## SnS2, sheet
HSEsol results
calculated minimum direct energy gap: 2.688 eV

## monoclinic AgCuAl2 in Cm
vdW-DF results
calculated VBM–CBM gap: 0.00 eV

## CdGePAs in R3m, -3% uniaxial strain along [0001]
DFT (PBEsol) results
average volume per atom: 23.9 Å3/atom

## laffittite (AgHgAsS3), biaxial ε_∥ = -1%, (001) plane
HSE06@PBE results
calculated VBM–CBM gap: 2.04 eV
expt.: unstrained AgHgAsS3 (Cc): band gap 1.9 eV (powder)

## Heusler TiFe2Sn, -2.4% equibiaxial strain in (001), other strain components zero
rSCAN results
elastic strain energy: 26.66 meV per atom
mean in-plane normal stress in the tension-positive convention: -13.36 GPa

## Mo2S3Se in Pmm2, +3.6% biaxial strain in the (010) plane
PBE+D3(BJ) results
longest Mo–neighbour distance in the first coordination sphere: 2.549 angstrom
out-of-plane strain normal to (010): -1.260 %

## GaSe, sheet
optB88-vdW results
ionization potential (IP): 6.06 eV

## SnGeO2, atomically thin sheet, uniaxial ε = -1.2% along the shortest lattice translation
DFT (PBE) results
E_vac − E_CBM: 2.49 eV

## CuH4CoO4 in P-1
r2SCAN+rVV10 results
calculated VBM–CBM gap: 0.52 eV

## cubic Ta3TiC4 in Pm-3m
DFT (PBEsol) results
N(E) within ~0.2 eV of E_F: 0.303 states/eV per atom

## trigonal MgZnO2 in P3m1
rigid-ion Morse (force field) results
shear modulus (VRH average): 34.35 GPa
aggregate Young's modulus Y (VRH): 94.91 GPa
energy difference ΔE with respect to the Pmn21 phase: 1.08 meV per atom

## cubic BaSnN3 in Pm-3m, under 3 GPa
PET-MAD-S 1.6 (machine-learned potential) results
average volume per atom: 14.9 Å3/atom